DFT results

With PBEsol, we obtain for a film, in (001) orientation, of RuGaO4 (thickness ≈ 8 Å, indexed as {101} in the underlying tetragonal cell, Se substituted for the outermost O) a ⟨dNN⟩ of 1.991 Å, a thickness t measured between outermost atomic centres of 8.316 Å and a nearest-neighbor distance between a substituted site and the rest of the film of 2.374 Å.
Calculations on monoclinic Sr6GeN2 in C2/m with r2SCAN+D3(BJ) yield an atomic volume of 31 Å^3/atom.
Calculations on δ′-NbN in P63/mmc with r²SCAN yield an atomic volume of 11 Å^3/atom. When it is measured, the volume is 10.55 Å³/atom (diffraction).
With LDA, we obtain for Bi4Se7S in Cm (remark: doubtful: it includes the strain energy of another functional's geometry) an E_mix (ref. BiSe2 and BiS2, both C2/m) of 3.921 meV atom⁻¹.
With LDA, we obtain for trigonal Zr3Ti3Ge2Si in P31m a DOS near EF (about ±0.4 eV) of 0.754 states/eV per atom.
With PBEsol, we obtain for a substitutional Ni impurity at the Ga site (Ni(Ga)) in L12 Fe3Ga (site fraction 1/8) a DOS near EF (about ±0.4 eV) of 0.862 states/eV per atom, a spin polarisation in the vicinity of the Fermi level of -4.32 %, a total magnetic moment per cell of 54.12 μB and a maximum local spin moment of 2.294 μB.
Calculations on a substitutional Co impurity at the Fe site (Co(Fe)) in orthorhombic FePO4 in C2221 (site fraction 1/4) with r²SCAN (remark: not the ground state) yield a total magnetic moment per cell of 19 μB and a maximum local spin moment of 3.930 μB.
Calculations on tetragonal Hf3Sc3Ru4Ga2 in I4/mmm with HSE06 yield an atomic volume of 17 Å^3/atom.
Calculations on the (100) facet of monoclinic MgMnBi2S4Br2 in C2/m (12.5 Å slab) with r²SCAN (remark: not the ground state) yield a maximum local spin moment of 4.428 μB.
Calculations on hexagonal Al3As2Sb in P63mc with r²SCAN yield a ΔEf of -0.5 eV/atom.
With r2SCAN+D4, we obtain for tetragonal Sr4Au3Bi in I4/mmm a DOS near EF (about ±0.4 eV) of 0.484 states/eV per atom.
Calculations on a neutral Nb vacancy (9-fold site) in Nb3Te2 in I4/mmm (25-atom cell, Te-rich) with r2SCAN+rVV10 (remark: doubtful: it includes the strain energy of another functional's geometry) yield a formation enthalpy of 1.4 eV.